Calculated properties

DFT-PBEsol gives rhombohedral PtPbF6 (R-3m) a volume of 14 Å³ per atom.
PET-OMAD-S (machine-learned potential) predicts that NiAs-type MgTe (+1.5% isotropic strain within the (0001) plane) has a volume of 26 Å³ per atom. As measured, unstrained MgTe (P63mc) has a volume of 33.00 Å³/atom (diffraction).
DFT-PBEsol predicts that hexagonal Ir6MnMo (P-6m2) (remark: not the ground state) has a volume of 14 Å³ per atom.
DFT-PBEsol gives NbCr3C4 (Fmm2) a volume of 9 Å³ per atom.
DFT-r2SCAN predicts that tetragonal Al4CoPt5 (P4/mmm) has a volume of 14 Å³ per atom.
PET-MAD-S 1.6 (machine-learned potential) gives trigonal Ge6SSe3Te2 (P3m1) (+3% isotropic strain within the (0001) plane) a volume of 25 Å³ per atom.
DFT-r2SCAN gives orthorhombic Zn5Pd2Ba (Immm) a volume of 19 Å³ per atom.
DFT-r2SCAN predicts that rhombohedral ordered Mg0.2Zn0.8Se0.4Te0.6 (R3m) (uniaxial [11-20] strain of -1%) has a volume of 27 Å³ per atom.